Computed values

When rock-salt tantalum carbide is calculated with revTPSS, the theoretical band-gap energy is 0.0 eV.

We ran DFT-PBEsol on Ru2GeTi (P4/mmm) and found that its calculated density is 9.731 g/cm3, its average nearest-neighbour interatomic distance is 2.608 Å, its cell parameter a is 3.049 Å, its lattice parameter c is 5.924 Å and its Ti-site bond length averaged over the 8 nearest neighbours is 2.630 Å.

We ran DFT (LDA) on cubic boron arsenide and found that its volume is 13 Å³ per atom. As measured, BAs (F-43m) has a volume of 13.63 Å³/atom (diffraction).

When B1 titanium carbide (-1% uniaxial deformation along [111]) is calculated with DFT-PBE, the ab-plane ρ × λ is 24.86 10⁻¹⁶ Ω m², the (ρλ)_c is 21.16 10⁻¹⁶ Ω m², the energy relative to the unstrained structure is 1.322 meV atom⁻¹ and the uniaxial tensile stress (negative in compression) is -4.007 GPa.

We ran DFT-PBEsol on ordered Mg0.5Hg0.5S (P-4m2) (biaxially strained by -1% in the (001) plane) and found that its bulk modulus B is 60 GPa.

We ran DFT-PBEsol on wurtzite cadmium selenide (P6_3mc) (P = 2 GPa) (remark: without LO-TO splitting) and found that its highest optical phonon frequency at Γ is 196 cm⁻¹.

We ran DFT-PBEsol on ZrGeC2 (P3m1) and found that its calculated density is 5.528 g/cm3, its average nearest-neighbour interatomic distance is 2.034 Å, its cell parameter a is 3.446 Å, its lattice parameter c is 5.489 Å and its Ge-site bond length averaged over the 4 nearest neighbours is 2.046 Å.

We ran PET-MAD-S 1.6 (machine-learned potential) on BiGaN2 (P-4m2) (remark: doubtful: the cell is unstable against strain in DFT) and found that its elastic stiffness constant C11 is 177.1 GPa, its elastic stiffness constant C12 is 60.53 GPa, its elastic stiffness constant C13 is 102.7 GPa, its elastic stiffness constant C33 is 186.9 GPa and its elastic stiffness constant C44 is -123.5 GPa.

When TiWAlC (P6_3mc) is calculated with PET-OMat-S (machine-learned potential), the elastic stiffness constant C44 is 126.2 GPa, the Hill-averaged Poisson ratio is 0.232, the vL (polycrystal) is 6.231 km/s, the vt (polycrystal) is 3.680 km/s and the Debye temperature (elastic) is 509.8 K.

We ran DFT (r2SCAN) on Ga2AlN3 (P3m1) (+3% (0001) biaxial strain, out-of-plane dimension fixed) and found that its directional harmonic mean hole mass ⟨1/mh*⟩⁻¹ is 0.439 mₑ, its energy relative to the unstrained structure is 29.64 meV atom⁻¹ and its average of the two in-plane principal stresses (tension taken as positive) is 13.61 GPa.

When epsilon-dititanium nitride (P4_2/mnm) (biaxially strained by +3.6% in the (001) plane) is calculated with DFT-PBEsol, the (ρλ)_c is 8.051 10⁻¹⁶ Ω m², the energy relative to the unstrained structure is 42.62 meV atom⁻¹ and the average of the two in-plane principal stresses (tension taken as positive) is 14.65 GPa.

When hcp Mg (P63/mmc) (+1.5% biaxial strain in the (0001) plane) is calculated with DFT (LDA), the ab-plane ρ × λ is 9.522 10⁻¹⁶ Ω m² and the (ρλ)_c is 8.904 10⁻¹⁶ Ω m².

When CaAg3 (Pm-3m) is calculated with DFT-PBEsol, the volume is 20 Å³ per atom.

When Si4GeC3 (P-43m) is calculated with MS2, the volume is 13 Å³ per atom.

When Y3TiN4 (Pm-3m) is calculated with DFT-PBE, the Hill-averaged shear modulus GH is 133.1 GPa, the E_VRH is 318.9 GPa, the highest Gamma-point phonon wavenumber of the calculated cell is 493.1 cm⁻¹, the Hill-averaged Poisson ratio is 0.198, the vL (polycrystal) is 7.869 km/s and the vt (polycrystal) is 4.828 km/s.

We ran DFT (r2SCAN) on SiGe (P-6m2) (+1.2% biaxial strain in the (0001) plane) and found that its lattice strain perpendicular to the (0001) planes is -0.286 %.